DFT results

breithauptite (NiSb) (space group P63/mmc, No. 194) by DFT-PBE => volume 17.6 Å³ per atom [experiment: volume = 17.28 Å³/atom (diffraction)]
thallium bismuth sulfide (TlBiS2) (space group R-3m, No. 166), at 4 GPa by DFT-PBEsol => volume 24.3 Å³ per atom [experiment: TlBiS2 (R-3m) at ambient pressure: volume = 26.59 Å³/atom (295 K, diffraction)]
KTcS4 (space group I41/a) by DFT-r2SCAN => volume 28.9 Å³ per atom
BAl2As2Sb (space group I-4m2, No. 119) by DFT-r2SCAN => volume 21.7 Å³ per atom